{"compound": "monoclinic Ca1 La7 Sr6", "space_group": "Pm, No. 6", "method": "PET-OMAD-S (machine-learned potential)", "volume [Å³/atom]": 40.9}
{"compound": "Ga2AsBr", "space_group": "Pmn21", "method": "MACE-MPA-0 (machine-learned potential)", "remark": "doubtful: it relaxed to a cell whose proportions differ from the given one's by over 8%", "volume [Å³/atom]": 30.7}
{"compound": "tetragonal Al2 Co1 Ru1", "space_group": "P4/mmm, No. 123", "method": "DFT-PBE", "elastic Debye temperature [K]": 576.2}
{"compound": "CsCl-type BeCo", "method": "TPSS", "volume [Å³/atom]": 8.5, "observed": "volume = 8.85 Å³/atom (diffraction)"}
{"compound": "tetragonal As1 In2 P1", "space_group": "I-42d, No. 122", "method": "DFT-PBE", "remark": "doubtful: it includes the strain energy of another functional's geometry", "formation energy [eV/atom]": -0.22}
{"compound": "trigonal Mo1 S2 Se2 Ta1", "space_group": "P3m1, No. 156", "system": "As-on-S substitution (next to 3 Ta), sublattice concentration 1/8", "method": "DFT-PBE", "remark": "doubtful: it includes the strain energy of another functional's geometry", "substitution energy [eV]": 2.20}
{"compound": "(0001)-oriented hexagonal Ag1 Li2 P1 surface", "space_group": "P63/mmc, No. 194", "system": "thickness t = 19.0 Å", "method": "DFT-PBEsol", "mean distance to the nearest neighbour [Å]": 2.498, "distance between the film's outermost nuclei [Å]": 17.60, "shortest distance between two atoms [Å]": 2.471}
{"compound": "Rb2MnF4", "space_group": "Fmmm", "system": "Al substituting for Mn, 1 in 4", "method": "DFT-PBEsol", "remark": "doubtful: the moment doesn't fit the electron count, so bands are partly filled on this k-mesh", "net spin moment of the cell [μB]": 4.519, "largest spin moment on one atom [μB]": 4.486}
{"compound": "(110)-oriented cubic Hg1 Pt1 Sn1 surface", "space_group": "F-43m, No. 216", "system": "thickness t = 6.8 Å", "method": "DFT-PBEsol", "work function [eV]": 4.61}
{"compound": "monoclinic Bi2 Br1 I5", "space_group": "Cm, No. 8", "system": "2D sheet, 1-layer-thick film", "method": "PBE+D3(BJ)", "remark": "doubtful", "electron affinity [eV]": 3.98}
{"compound": "trigonal C4 Nb1 Si3", "space_group": "P3m1, No. 156", "method": "GFN1-xTB (tight binding)", "density of states within about 0.4 eV of the Fermi level [states/eV per atom]": 0.469}
{"compound": "(110)-oriented tetragonal C1 O1 Zr2 surface", "space_group": "P4/mmm, No. 123", "system": "thickness t = 4.6 Å", "method": "DFT-PBEsol", "work function [eV]": 2.60}
{"compound": "(11-20)-oriented rhombohedral Al1 Ir1 surface", "space_group": "R-3m, No. 166", "system": "thickness t = 7.0 Å", "method": "DFT-PBE", "work function [eV]": 4.41}
{"compound": "Co3ZnSi5", "space_group": "P3m1", "system": "neutral Co-on-Zn antisite, 36-atom cell", "method": "AM05", "density of states within about 0.4 eV of the Fermi level [states/eV per atom]": 0.514, "spin polarisation near the Fermi level [%]": -1.32, "largest spin moment on one atom [μB]": 0.248}
{"compound": "orthorhombic S1 Se1 Zn2", "space_group": "Pmn21, No. 31", "system": "Br-on-S substitution, sublattice concentration 1/8", "method": "DFT (r2SCAN)", "substitution energy [eV]": 2.23}
{"compound": "Pb1 S1 Se1 Sn1", "system": "neutral S antisite on the Se site in a sheet, pure-element reservoirs, 36-atom supercell", "method": "DFT (LDA)", "formation energy [eV]": -0.30}
{"compound": "(11-20)-oriented hexagonal Bi1 In2 surface", "space_group": "P63/mmc, No. 194", "system": "thickness t = 5.5 Å", "method": "DFT-PBE", "mean distance to the nearest neighbour [Å]": 3.227, "distance between the film's outermost nuclei [Å]": 2.797, "shortest distance between two atoms [Å]": 3.151}
{"compound": "(11-20)-oriented trigonal Cd2 Te3 Zn1 surface", "space_group": "P3m1, No. 156", "system": "thickness t = 6.7 Å", "method": "DFT-PBEsol", "calculated band gap [eV]": 1.58}
{"compound": "monoclinic Ge1 Si3 Ti2", "space_group": "C2, No. 5", "method": "DFT-PBEsol", "formation energy [eV/atom]": -0.61}
{"compound": "orthorhombic Ge2 Rb1 Ru2", "space_group": "Fddd, No. 70", "method": "MACE-MPA-0 (machine-learned potential)", "bulk modulus [GPa]": 79}
{"compound": "(11-20)-oriented rhombohedral As1 Cd1 Ge1 P1 surface", "space_group": "R3m, No. 160", "system": "thickness t = 4.1 Å", "method": "DFT (LDA)", "ionization potential [eV]": 5.57}
{"compound": "VMo3Te8", "space_group": "Pm", "method": "vdW-DF-cx", "density of states within about 0.4 eV of the Fermi level [states/eV per atom]": 0.411}
{"compound": "(100)-oriented tetragonal Co2 Hf1 Si2 surface", "space_group": "I4/mmm, No. 139", "system": "thickness t = 7.4 Å", "method": "MACE-MPA-0 (machine-learned potential)", "surface energy [J/m2]": 2.41}
{"compound": "tetragonal Ge1 Nb1 O8 Sc1 Si1", "space_group": "I-4m2, No. 119", "method": "MACE-MPA-0+D3(BJ) (machine-learned potential)", "bulk modulus [GPa]": 206}
{"compound": "monoclinic Ir1 Pt1 Si2", "space_group": "P21/m, No. 11", "method": "SevenNet-l3i5 (machine-learned potential)", "bulk modulus [GPa]": 178}
{"compound": "ZnSiSb2", "space_group": "R3m", "system": "(11-20) surface, 8.6 Å film", "method": "PET-OMat-S (machine-learned potential)", "surface energy [J/m2]": 0.39}
{"compound": "FeAsS", "space_group": "P21/c", "system": "(001) surface, 5.3 Å film", "method": "DFT-PBE", "remark": "doubtful", "mean distance to the nearest neighbour [Å]": 2.212, "distance between the film's outermost nuclei [Å]": 3.448, "shortest distance between two atoms [Å]": 2.166}
{"compound": "trigonal C4 Ge1 Si7", "space_group": "P3m1, No. 156", "system": "neutral vacancy on the Si sublattice (site 6 of 7), 36-atom simulation cell", "method": "r2SCAN+rVV10", "density of states within about 0.4 eV of the Fermi level [states/eV per atom]": 0.133}
{"compound": "VO2(R)", "system": "(100) slab, thickness t = 11.3 Å", "method": "revPBE", "density of states within about 0.2 eV of the Fermi level [states/eV per atom]": 0.650}
{"compound": "trigonal C2 N3 Nb2 W3", "space_group": "P3m1, No. 156", "system": "P-on-C substitution (site 2 of 2), sublattice concentration 1/8", "method": "DFT-PBEsol", "density of states within about 0.4 eV of the Fermi level [states/eV per atom]": 0.268}
{"compound": "SrBaNb2O6", "space_group": "Fm-3m", "system": "neutral Sr interstitial, 30-atom cell, from the pure elements", "method": "DFT-PBE", "formation energy [eV]": 6.24}
{"compound": "orthorhombic Co2 Ge6 Ir1 Mn3", "space_group": "Cmmm, No. 65", "method": "DFT-PBEsol", "density of states within about 0.4 eV of the Fermi level [states/eV per atom]": 0.638, "spin polarisation near the Fermi level [%]": 3.47, "largest spin moment on one atom [μB]": 1.917}